tetragonal TaSiSb in P4/nmm by DFT-r2SCAN -> elastic shear modulus 104 GPa, Young's modulus 252 GPa, Poisson's coefficient ν 0.21, crystallographic density D_x 10.1 g cm⁻³, incompressibility K 147 GPa, universal anisotropy factor A_U 0.11
tetragonal lanthanum magnesium germanide (La₂MgGe) in P4/mmm by DFT-r2SCAN -> elastic shear modulus 23.5 GPa, Young's modulus 60.6 GPa, Poisson's coefficient ν 0.29, crystallographic density D_x 5.44 g cm⁻³, incompressibility K 47.9 GPa, universal anisotropy factor A_U 0.38
monoclinic La₄SbAsS₂ in P2/m by r²SCAN+rVV10 -> elastic shear modulus 41.5 GPa, Young's modulus 105 GPa, Poisson's coefficient ν 0.26, crystallographic density D_x 5.92 g cm⁻³, incompressibility K 73.3 GPa, universal anisotropy factor A_U 1.4
monoclinic ordered Zr₀.₅Ti₀.₅O₂ in P2₁/c by DFT-r2SCAN -> elastic shear modulus 108 GPa, Young's modulus 278 GPa, Poisson's coefficient ν 0.29, crystallographic density D_x 4.85 g cm⁻³, incompressibility K 213 GPa, universal anisotropy factor A_U 1.6; vs expt.: Zr0.5Ti0.5O2 (alloy, Pbcn): Young's modulus = 161 GPa (impulse excitation on ceramics of several porosities); Zr0.5Ti0.5O2 (columbite-type (alpha-PbO2), disordered cations, Pbcn): bulk modulus = 144 GPa (ceramic, 300 K, high-pressure x-ray diffraction); Zr0.5Ti0.5O2 (orthorhombic, Pbcn): density = 5.15 g/cm³ (theoretical density from unit cell)
hexagonal scandium gold carbide (Sc₃AuC₂) in P6₃/mmc by DFT-r2SCAN -> elastic shear modulus 59.6 GPa, Young's modulus 152 GPa, Poisson's coefficient ν 0.28, crystallographic density D_x 6.31 g cm⁻³, incompressibility K 113 GPa, universal anisotropy factor A_U 0.15
hexagonal HfAuGa intermetallic in P6̄m2 by DFT-r2SCAN -> elastic shear modulus 70.7 GPa, Young's modulus 182 GPa, Poisson's coefficient ν 0.29, crystallographic density D_x 13.6 g cm⁻³, incompressibility K 143 GPa, universal anisotropy factor A_U 0.17
tetragonal MgZr₄ intermetallic in I4/m by DFT-r2SCAN -> elastic shear modulus 36.0 GPa, Young's modulus 93.9 GPa, Poisson's coefficient ν 0.30, crystallographic density D_x 5.64 g cm⁻³, incompressibility K 79.8 GPa, universal anisotropy factor A_U 1.1
Sr2Mg5Zn12 in R-3m by DFT-r2SCAN -> elastic shear modulus 32.9 GPa, Young's modulus 81.1 GPa, Poisson's coefficient ν 0.23, crystallographic density D_x 5.05 g cm⁻³, incompressibility K 50.3 GPa, universal anisotropy factor A_U 0.19
orthorhombic Y₂NiGa₃ intermetallic in Pmm2 by DFT-r2SCAN -> elastic shear modulus 51.0 GPa, Young's modulus 128 GPa, Poisson's coefficient ν 0.25, crystallographic density D_x 6.34 g cm⁻³, incompressibility K 82.7 GPa, universal anisotropy factor A_U 0.54
tetragonal gallium orthoarsenate in I4̄ by DFT-r2SCAN -> elastic shear modulus 15.5 GPa, Young's modulus 38.6 GPa, Poisson's coefficient ν 0.24, crystallographic density D_x 3.57 g cm⁻³, incompressibility K 24.6 GPa, universal anisotropy factor A_U 0.99; vs expt.: GaAsO4 (hexagonal, P3121): density = 4.2 g/cm³ (calculated from X-ray cell)
monoclinic thulium rhodium germanide (Tm₂Rh₃Ge₅) in C2/c by DFT-r2SCAN -> elastic shear modulus 29.9 GPa, Young's modulus 83.9 GPa, Poisson's coefficient ν 0.40, crystallographic density D_x 9.63 g cm⁻³, incompressibility K 138 GPa, universal anisotropy factor A_U 8.0
tetragonal yttrium bismuth telluride (Y₅BiTe₄) in I4/mmm by r²SCAN+rVV10 -> elastic shear modulus 28.4 GPa, Young's modulus 74.7 GPa, Poisson's coefficient ν 0.31, crystallographic density D_x 6.58 g cm⁻³, incompressibility K 66.7 GPa, universal anisotropy factor A_U 4.2
LaCuAl2 in Cmcm by DFT-r2SCAN -> elastic shear modulus 44.5 GPa, Young's modulus 113 GPa, Poisson's coefficient ν 0.26, crystallographic density D_x 5.06 g cm⁻³, incompressibility K 79.3 GPa, universal anisotropy factor A_U 0.66
orthorhombic La₃YIn intermetallic in Cmcm by DFT-r2SCAN -> elastic shear modulus 20.2 GPa, Young's modulus 50.8 GPa, Poisson's coefficient ν 0.26, crystallographic density D_x 6.34 g cm⁻³, incompressibility K 35.2 GPa, universal anisotropy factor A_U 0.61
orthorhombic calcium azide in Fddd by DFT-r2SCAN -> elastic shear modulus 26.0 GPa, Young's modulus 66.8 GPa, Poisson's coefficient ν 0.28, crystallographic density D_x 2.24 g cm⁻³, incompressibility K 48.5 GPa, universal anisotropy factor A_U 0.88; vs expt.: density = 2.2 g/cm³, bulk modulus = 31 GPa
tetragonal CsPb intermetallic in I4₁/acd by DFT-r2SCAN -> elastic shear modulus 6.0 GPa, Young's modulus 15.2 GPa, Poisson's coefficient ν 0.26, crystallographic density D_x 5.76 g cm⁻³, incompressibility K 10.7 GPa, universal anisotropy factor A_U 0.23